Q: What does a calculation of effective masses (r²SCAN on HSE06's structure, without spin-orbit coupling) give for MgHfN2 (I41/amd)?
A: The average hole effective mass (r2SCAN) is 0.63 m_0, the conduction-band density of states effective mass is 0.38 m_0, the smallest principal value of the conduction-band effective mass tensor is 0.20 m_0, the electron effective mass in the heaviest direction is 1.38 m_0, the energy separation to the next conduction band at the CBM is 2.43 eV and the m*_DOS,h is 1.34 m_0.

Task: estimate the r²SCAN+rVV10 result for TbO(OH) (P21/m).
Answer: density ρ 7.19 g cm⁻³ and energy above the lowest-energy combination of other phases -28 meV atom⁻¹
As measured, it has a density of 6980 kg/m³ (monoclinic).

Task: estimate the r²SCAN result for ThSe2 (Fm-3m).
Answer: ΔHf -2.0 eV/atom

Task: estimate the HSE06 result for KZnVO4 (I-4).
Answer: calculated band gap Eg 5.2 eV

Task: estimate the r²SCAN+rVV10 result for double perovskite Cs2AgAsBr6.
Answer: ΔHf -1.2 eV/atom

Task: estimate the r²SCAN, from the Fermi surface result for SrIn3 (Pm-3m).
Answer: mean intraband plasma frequency 6.90 eV

Q: What does r²SCAN give for YP2O6F (I212121)?
A: The density ρ is 3.24 g cm⁻³, the energy above the lowest-energy combination of other phases is 33 meV atom⁻¹ and the E_coh is 5.82 eV/atom.

Task: estimate the r²SCAN+U result for SrNdCrO4 (I4mm) (remark: 4f moments left out).
Answer: net spin moment 0.0 μ_B/atom

Task: estimate the r²SCAN+rVV10 result for Ba2CaI6 (Immm).
Answer: net spin moment 0.0 μ_B/atom

Q: What does r²SCAN give for OsIr7Al8 (Pm-3m)?
A: The minimum over directions of the r2SCAN phonon-limited resistivity ρ at room temperature is 1.93 μΩ cm, the r2SCAN electrical resistivity anisotropy ratio (max/min) is 1, the phonon-limited resistivity at 77 K from the Ziman formula (r2SCAN) is 0.24 μΩ cm, the phonon-limited (1/ρ)(dρ/dT) at room temperature from r2SCAN is 0.41 % per K, the Drude momentum relaxation time at room temperature calculated with r²SCAN is 113.6 fs and the Drude plasma frequency calculated with r2SCAN is 4.73 eV.

Task: estimate the r²SCAN result for ZrCoBN (P4/nmm).
Answer: atomic volume 10 Å³ per atom

Task: estimate the r²SCAN result for BaAgH3 (Pm-3m).
Answer: net spin moment 0.0 μ_B/atom

Task: estimate the r²SCAN result for thorium nitride chloride (ThNCl) (P4/nmm).
Answer: density ρ 7.97 g cm⁻³ and energy above the lowest-energy combination of other phases -315 meV atom⁻¹

Task: estimate the r²SCAN result for TlAs (F-43m).
Answer: atomic volume 31 Å³ per atom

Task: estimate the PBEsol result for OsAl (Pm-3m).
Answer: intrinsic coherence length ξ0 1448 nm, product λ⟨ω²⟩ of EPC constant and mean square phonon frequency 157 meV², London magnetic penetration depth of the defect-free crystal 28 nm and Allen–Dynes logarithmic average frequency 14.5 meV

Q: What does PBE give for Li2MgPt (Fm-3m)?
A: The ΔHf is -0.5 eV/atom.

Q: What does r²SCAN give for Ba2NiH6 (C2/m)?
A: The net spin moment is 0.0 μ_B/atom.

Task: estimate the an independent-particle absorption spectrum (r²SCAN+rVV10, shifted to HSE06's gap) result for K3NbSe4 (Pnma).
Answer: photovoltaic efficiency limit for an absorber thickness of 100 nm 4.8 %, birefringence value (Δn) at λ = 589 nm 0.070, refractive index at 589 nm 2.43 and calculated absorption onset offset E_onset − Eg 0.23 eV

Task: estimate the r²SCAN result for YHg (Pm-3m).
Answer: atomic volume 25 Å³ per atom
Measurements on it find a volume of 24.96 Å³/atom (diffraction).

Task: estimate the r²SCAN result for ZrMoP2 (Imm2).
Answer: atomic volume 16 Å³ per atom

Q: What does r²SCAN give for Be(CN)2 (P-43m)?
A: The net spin moment is 0.0 μ_B/atom.

Q: What does PBE give for Y2MgSn2 (P4/mbm) (wavelength: 300, thickness: 10)?
A: The CIELAB chroma is 1, the flat-surface solar absorptance is 48 %, the light transmittance τv for a 10-nm-thick layer is 24 % and the hyperbolic window width ΔE is 0.00 eV.

Q: What does HSE06 give for CuSe2Cl (P21/c)?
A: The calculated band gap Eg is 1.6 eV.
In experiments on CuSe2Cl (P21/c), the optical gap is 1.6 eV (single crystal, 298 K, spectral reflectance).

Q: What does r²SCAN give for SrAu2Al2 (P4/nmm)?
A: The net spin moment is 0.0 μ_B/atom.